Calculated properties

[HSE06@PBE] Y3Al2GaO9 (P-3m1): computed smallest direct gap = 4.975 eV
[PET-OMAD-S (machine-learned potential)] monoclinic Al2YSc3N6 (#8) (remark: without LO-TO splitting): highest zone-center phonon = 707 cm-1
[SevenNet-l3i5 (machine-learned potential)] rhombohedral Ga2TiScO6 (#146): formation energy = -2.45 eV/atom
[PBE] orthorhombic ordered GaAs0.2Sb0.8 (#44), +0.75% uniaxial strain along [100] (remark: doubtful: the gap is so narrow that the bands may be crossed or inverted): computed smallest direct gap = 0.018 eV [measured: unstrained GaAs0.2Sb0.8 (alloy, F-43m): band gap 0.68 eV (polycrystal, 300 K, optical)]
[HSE06@PBE] tetragonal ordered Hf0.5Zr0.5O2 (#115), -0.75% biaxial strain in the (001) plane: computed smallest direct gap = 6.500 eV
[PBE] orthorhombic ordered Hf0.75Zr0.25 (#25), +1.2% biaxial strain in the (010) plane: density of states within about 0.2 eV of the Fermi level = 0.799 states/eV per atom, mean Fermi velocity = 3.442 10⁵ m/s
[PBE] trigonal GaAl5As6 (#157): computed smallest direct gap = 1.351 eV
[PBEsol] α-PbO2 (#60): lattice constant a = 5.072 Å, lattice constant b = 5.929 Å, lattice constant c = 5.480 Å, density = 9.640 g/cm³, mean distance to the nearest neighbour = 2.145 Å, shortest distance from Pb to its first shell of neighbours = 2.145 Å [measured: a = 4.947, b = 5.951, c = 5.497 Å (diffraction, on the paper's own axes), density 9530 kg/m³ (α)]
[PBE+D4] Bi2Te2S, two-dimensional (2D) nanosheet: electron affinity = 4.41 eV
[PBE+U] monoclinic TaFePbO5 (#15): magnetic moment = 0.00 μB/atom
[SevenNet-0 (machine-learned potential)] trigonal PbSi5C3Ge3 (#156) (remark: doubtful: it relaxed to a cell whose proportions differ from the given one's by over 8%): elastic constant C44 = 29.55 GPa
[r2SCAN] monoclinic V4Sr3O9 (#5): magnetic moment = 0.50 μB/atom